FeBaO₃ (No. 221), keeping the SrFeO₃ lattice by PBE => magnetization M 0.7 μB per atom [experiment: unstrained FeBaO3 (cubic perovskite, Pm-3m): saturation moment per atom 0.7 μB (powder, in a saturating field, magnetisation)]
Sr2FeCuO6 (Fm-3m) by PBE => D(E) averaged from about 0.2 eV below to about 0.2 eV above E_F 0.428 states/eV per atom, spin polarization near E_F -36.61 %, largest local magnetic moment (spin contribution) 2.374 μB
Cd3MgSe3Te (P3m1) by PET-OMAD-S (machine-learned potential) => elastic modulus C44 11.58 GPa, ν_H 0.366, longitudinal sound velocity v_l (polycrystalline) 3.543 km s⁻¹, transverse wave speed c_T in a polycrystalline solid 1.631 km s⁻¹, Θ_D (elastic) 177.5 K
SnZrCa₂O₆ (No. 225) by PBEsol => ρ_calc 4.790 g/cm3, mean nearest-neighbour (NN) spacing 2.191 Å, lattice constant a 8.120 Å, mean bond length between the Ca site and its 12 nearest neighbours 2.871 Å
rock-salt LiCl by BLYP (remark: without LO-TO splitting) => top zone-centre optical mode 118 cm^-1 [experiment: LiCl (Fm-3m): highest zone-centre phonon 201 cm⁻¹ (film, far-infrared transmission)]
3R-MoSSe (R3m) by GFN1-xTB (tight binding) (remark: doubtful: it relaxed to a cell whose proportions differ from the given one's by over 8%) => K_0 50 GPa
Al5InWO12 (P1), -0.5% biaxial strain in the (001) plane by HSE06@PBE => calculated min. direct gap 4.816 eV
wurtzite GaN (No. 186), biaxially strained by +3% in the (0001) plane by PBEsol => ε_s 11 [experiment: unstrained GaN (2H, P63mc): static permittivity 9.9]
In₃Al (No. 221) by r2SCAN (remark: doubtful) => D(E) averaged from about 0.2 eV below to about 0.2 eV above E_F 0.498 states/eV per atom, mean Fermi speed 12.27 10⁵ m/s
Mo₄SSe₇ (No. 156), biaxially strained by -3.6% in the (0001) plane by HSE06@PBE => calculated min. direct gap 1.795 eV
Sn₂Ge₂SeTe₃ (No. 8), [001] axis strained uniaxially by +0.8% by PBE => lattice constant a 7.694 Å, cell parameter along the b axis 4.297 Å, cell length c 14.63 Å, ρ_calc 5.929 g/cm3, mean nearest-neighbour (NN) spacing 2.858 Å, minimum distance from Te to its nearest neighbors 2.862 Å
ReWS₄ (No. 187) by PBEsol => magnetization M 0.0 μB per atom
Mo₂TiC₃ (No. 187), biaxially strained by +4.5% in the (0001) plane by SevenNet-l3i5 (machine-learned potential) => energy difference ΔE with respect to the unstrained lattice 78.43 meV/atom, average in-plane stress (tensile positive) 24.80 GPa
VHfO₄ (No. 119) by PET-OMat-S (machine-learned potential) => ΔE relative to P21/c 13.42 meV/atom
Zr₂VTaSi₄ (No. 47), external pressure of 2.5 GPa by PBEsol => cell volume per atom 15 Å3/atom
FeMn₃La₄Si₄ (No. 121) by SevenNet-l3i5 (machine-learned potential) => cell volume per atom 20 Å3/atom